According to r2SCAN+rVV10, Co2Se2ICl (space group Pmm2) has a V/N of 21.4 Å3/atom.
At the r²SCAN level, RaB2C2 (space group I4/mcm, tetragonal) shows a V/N of 14.0 Å3/atom.
According to GGA-PBEsol, OsReO6 (space group P4/mmm) has a V/N of 13.1 Å3/atom.
According to rev-vdW-DF2, Pd5AlI2 (space group I4/mmm, tetragonal) has a V/N of 20.3 Å3/atom. When Pd5AlI2 (I4/mmm) is measured, the volume is 20.07 Å³/atom (diffraction).
According to r2SCAN+rVV10, Ba4OI3Cl3 (space group P63mc) has a V/N of 33.9 Å3/atom.
According to r²SCAN, MgSb2O6 (space group P42/mnm, tetragonal) has a V/N of 11.2 Å3/atom. As measured, it has a volume of 10.97 Å³/atom (diffraction).
At the r2SCAN+D4 level, BiNbO4 (space group C2/c, monoclinic) shows a V/N of 13.1 Å3/atom. In the lab, BiNbO4 (P-1) shows a volume of 13.55 Å³/atom (diffraction).
According to GGA-PBEsol, Li2CaSiO4 (space group I-42m, tetragonal) has a V/N of 10.2 Å3/atom. When it is measured, the volume is 10.33 Å³/atom (diffraction).
At the r²SCAN level, MgGaAl (space group I41/amd, tetragonal) shows a V/N of 17.8 Å3/atom.
At the r2SCAN+rVV10 level, Cs3Te (space group I-42m, tetragonal) shows a V/N of 60.4 Å3/atom.
At the r²SCAN level, YZnGa (space group P63mc, hexagonal) shows a V/N of 19.9 Å3/atom.
At the r2SCAN+rVV10 level, BaCu2P4 (space group Fddd, orthorhombic) shows a V/N of 18.5 Å3/atom.